formula & space group & system & method & remark & result & lab value \\
\hline
ordered Hg0.5Cd0.5Se0.5Te0.5 & R3m, no. 160 & - & MACE-MPA-0 (machine-learned potential) & - & mean atomic volume 26.9 Å³ per atom & - \\
rock-salt magnesium selenide & - & - & DFT (r2SCAN) & - & B0 67 GPa & bulk modulus = 62.8 GPa (powder, energy-dispersive X-ray diffraction under pressure) \\
Na3Cl2Br & I4/mmm & +3% biaxial strain in the (110) plane, other dimensions held & r2SCAN+D3(BJ) & - & computed bandgap 5.29 eV & - \\
Fe6Co & C2/m & -1.5% uniaxial strain along [001], other dimensions held & DFT (PBE) & doubtful & strain energy 2.746 meV per atom & - \\
SnSiGe2 & P3m1 & +2.4% uniaxial strain along [11-20] & GFN1-xTB (tight binding) & without LO-TO splitting & ω_max(Γ) 375 cm-1 & - \\
Pd2TiNiGe2 & P-6m2, no. 187 & - & DFT (PBEsol) & - & ρ 9.062 g/cm³; mean nearest-neighbour distance 2.541 Å; unit cell dimension a 4.299 Å; lattice parameter c 5.321 Å; mean bond length between the Ti site and its 3 nearest neighbours 2.482 Å & - \\
MoPdGe & P4/nmm, no. 129 & - & DFT (r2SCAN) & - & enthalpy of formation -0.08 eV per atom & - \\
nickel oxide & P4_2/mmc, no. 131 & with the lattice vectors of CuO & DFT (PBEsol) & - & computed bandgap 0.00 eV & unstrained NiO (rocksalt (cubic), Fm-3m): band gap = 4.3 eV \\
manganese phosphorus trisulfide & C2/m, no. 12 & - & DFT (LDA) & - & largest atomic spin magnetic moment 4.328 μ_B & ordered moment = 4.43 μB (for Mn, by neutron diffraction) \\
AgAsS & Pnma & - & WC & - & enthalpy of formation -0.05 eV per atom & - \\
Hf2ZrCN2 & I4/mmm & -1.6% biaxial strain in the (001) plane & PET-MAD-S 1.6 (machine-learned potential) & - & strain energy 11.24 meV per atom; average in-plane normal stress (+ tensile, − compressive) -9.774 GPa & - \\
SnSc2Te4 & R-3m & - & r2SCAN+rVV10 & doubtful: it includes the strain energy of another functional's geometry & enthalpy of formation -1.04 eV per atom & - \\
Ga3AlAs4 & P3m1 & - & MACE-MPA-0+D3(BJ) (machine-learned potential) & without LO-TO splitting & ω_max(Γ) 345 cm-1 & - \\
Li2PbSn & P4/mmm, no. 123 & uniaxially strained by -1.5% along [110] & MACE-MPA-0 (machine-learned potential) & without LO-TO splitting & ω_max(Γ) 272 cm-1 & - \\
Ge8SiC & Imm2, no. 44 & - & DFT (LDA) & - & N(E) within ~0.2 eV of EF 0.051 states/eV per atom & - \\
Ag3Zn3CdSn & Pmm2, no. 25 & (100) biaxial strain, ε = +1.6% & DFT (PBEsol) & - & average in-plane normal stress (+ tensile, − compressive) 1.222 GPa & - \\